First-principles data

HSE06 hybrid DFT predicts that the (001) surface of BaWO4 (P21/m) (14.6 Å film) has a valence band maximum below the vacuum level of 6.95 eV.
EAM (force field) predicts that Ag7Cu (No. 65) has a bulk modulus B of 109 GPa.
r2SCAN+D3(BJ) gives HfZrS4 (No. 8) an excess enthalpy over a mechanical mixture of P63mc ZrS2 and P63mc HfS2 of 1.006 meV atom⁻¹.
r2SCAN meta-GGA predicts that Ge_Ag[0] (10-fold site) in Ag5Ge2O6 (No. 162) (39-atom supercell) has an electronic DOS in a window of about ±0.4 eV centered on the Fermi energy of 0.158 states/eV per atom.
mBEEF predicts that In_Al[0] (site 1 of 3) in Sc6InAl5 (No. 71) (24-atom supercell, referenced to the pure elements) (remark: doubtful: it includes the strain energy of another functional's geometry) has a defect formation enthalpy ΔHf of 0.02 eV.
DFT (PBEsol) predicts that Fe_Cu in Cu2CdSiS4 (No. 31) (site fraction 1/8) has a total spin magnetic moment of the cell of 3 μB and a largest on-site spin moment of 2.445 μB.
DFT (PBEsol) gives Rh_i[0] in Sr2LaRh (No. 8) (36-atom supercell, referenced to the pure elements) (remark: doubtful: it relaxed to a cell whose proportions differ from the given one's by over 8%) a defect formation enthalpy ΔHf of -1.04 eV.
DFT (PBEsol) gives Mg_Au in NaAuO2 (No. 63) (site fraction 1/8) a total spin magnetic moment of the cell of 0.926 μB and a largest on-site spin moment of 0.075 μB.
DD-r2SCANH predicts that Ca_Zn in chalcopyrite-type ZnSiP2 (site fraction 1/8) has a calculated maximum gap around the Fermi energy of 1.975 eV and a calculated occupied-unoccupied gap of 1.975 eV. Experiment gives undoped ZnSiP2 (chalcopyrite, I-42d) a band gap of 2.1 eV.
HSE06 hybrid DFT gives the CdF2 (110) surface (No. 136) (thickness t = 14.5 Å) a valence band maximum below the vacuum level of 9.42 eV. In the lab, CdF2 (Fm-3m) shows an ionisation energy of 11.7 eV (photoemission threshold, UPS).
OFR2 gives V_Ca[0] (site 2 of 3) in SrCa5Ag6 (No. 10) (24-atom supercell) an electronic DOS in a window of about ±0.4 eV centered on the Fermi energy of 0.596 states/eV per atom.
HSE06 hybrid DFT predicts that the FrAuI2Cl (100) surface (No. 139) (thickness t = 16.2 Å) has a γ_surf of 0.08 J m⁻².
r2SCAN meta-GGA predicts that the CeNi2P2 (100) surface (No. 139) (thickness t = 7.8 Å) has an electron work function of 3.66 eV.
DFT (PBEsol) gives Nb5W4Al (No. 123) a C33 of 340.9 GPa, a C44 of 78.89 GPa, a ν_VRH of 0.328, a longitudinal wave speed cL in a polycrystal of 5.234 km s⁻¹, a speed of sound (shear waves, polycrystal) of 2.648 km s⁻¹ and a θD^el of 347.2 K.
DFT (PBEsol) predicts that Sc8S4AsSe7 (No. 5) (dopants far apart) has a calculated occupied-unoccupied gap of 0.000 eV.
MACE-MPA-0 (machine-learned potential) predicts that InGa3As4 (No. 221) has a Hill shear modulus of 32.29 GPa, a Young's modulus E in the Hill approximation of 83.84 GPa and a ν_VRH of 0.298.
PET-OMat-S (machine-learned potential) predicts that Ir_Si in CrB-type ScSi (site fraction 1/14) has a substitution energy of 0.10 eV.
r2SCAN+D3(BJ) predicts that LuOBr (No. 166) has a mean atomic volume of 19.7 Å3/atom. In the lab, LuOBr (P4/nmm) shows a volume of 19.73 Å³/atom (293 K, diffraction).
r2SCAN meta-GGA gives Bi_Co in TiCoSi (No. 189) (site fraction 1/9) a unit-cell parameter a of 6.032 Å, a c of 3.752 Å, an average nearest-neighbor distance at the 12-coordinate dopant site of 2.790 Å and a per-atom volume change ΔV/V0 of 5.015 %.
SOGGA predicts that Hf4MoPd3 (P4/mmm) (remark: doubtful: it includes the strain energy of another functional's geometry) has an E_form of -0.51 eV per atom.
HSE03 predicts that Ag4Cu3 (No. 107) has an electronic DOS in a window of about ±0.4 eV centered on the Fermi energy of 0.241 states/eV per atom.
r2SCAN meta-GGA gives Te_S (site 1 of 3) in Cd2Hg2S3Se (No. 6) (site fraction 1/12) a unit-cell parameter a of 6.007 Å, a unit cell dimension b of 4.251 Å, a c of 8.484 Å, an average nearest-neighbor distance at the 4-coordinate dopant site of 2.786 Å and a per-atom volume change ΔV/V0 of 2.083 %.
TASK predicts that the MgSc3Ni2 (101) surface (No. 123) (thickness t = 9.1 Å) has an electronic DOS in a window of about ±0.2 eV centered on the Fermi energy of 0.752 states/eV per atom.
HSE06 hybrid DFT gives W3Si5C8 (No. 8) an electronic DOS in a window of about ±0.4 eV centered on the Fermi energy of 0.149 states/eV per atom.